Computed values

PBE0@PBE gives trigonal Cd2SSe (11-20) (space group No. 156) (4.2-Å-thick slab) an ionization potential of 7.0 eV.
DFT (LDA) gives a (100)-oriented surface of lautite (CuAsS) (22.3-Å-thick slab) (remark: doubtful) a density of states within about 0.2 eV of the Fermi level of 0.063 states/eV per atom.
DFT (LDA) predicts that tetragonal TiSb2 (101) (space group No. 140) (6.5-Å-thick slab) has a work function of 4.7 eV.
DFT (LDA) gives CaCu5-type Ni5Y (remark: doubtful) a volume of 13 Å³ per atom. Measurements on it find a volume of 13.58 Å³/atom (diffraction).
DFT-r2SCAN predicts that an Al substitutional on Pb in rhombohedral CdPbTe2 (space group No. 166) (dopant: Al, 25%) has a density of states within about 0.4 eV of the Fermi level of 0.159 states/eV per atom.
r²SCAN+D3(BJ) gives a freestanding sheet of monoclinic Sb3GaSe4Te2 (space group No. 8) (2-layer stack) (remark: doubtful) an ionization potential of 4.8 eV.
DFT-PBE gives a (001)-oriented slab of HfO2 (film thickness ~10 Å) a calculated band gap of 3.4 eV.
revPBE gives monoclinic Hg5Se2Te3 (100) (space group No. 5) (15.4-Å-thick slab) an ionization potential of 5.2 eV.
HSE06@PBE gives monoclinic ZrHfO4 (space group No. 11) a calculated widest gap near the Fermi level of 6.237 eV and a calculated gap between filled and empty levels of 6.237 eV.
WC predicts that orthorhombic MoW2Si6 (100) (space group No. 69) (4.5-Å-thick slab) (remark: doubtful: it includes the strain energy of another functional's geometry) has a surface energy of 2.5 J/m².
PET-OMAD-S (machine-learned potential) gives orthorhombic SiGe (001) (space group No. 51) (H-passivated thin film, t = 16.8 Å) a surface energy relative to the bulk and H2 molecules of 0.584 J/m².
DFT-PBEsol predicts that the (11-20) surface of TiMoC (space group P3m1) (7.5 Å film) has a work function of 3.6 eV.
DFT (LDA) gives a freestanding sheet of orthorhombic SnSi2C3 (space group No. 44) (2-layer stack) a density of states within about 0.2 eV of the Fermi level of 0.223 states/eV per atom.
DFT-PBE gives Pt2Mo-type Ni2V (001) (space group No. 71) (11.3-Å-thick slab) a density of states within about 0.2 eV of the Fermi level of 1.198 states/eV per atom.
DFT (LDA) gives monoclinic Sn4Ni3Co3TeS3 (space group No. 8) (remark: doubtful: it includes the strain energy of another functional's geometry) a formation energy of -0.4 eV per atom.
DFT-PBE gives hexagonal PtLi2 (11-20) (space group No. 191) (12.5-Å-thick slab) a density of states within about 0.2 eV of the Fermi level of 0.259 states/eV per atom.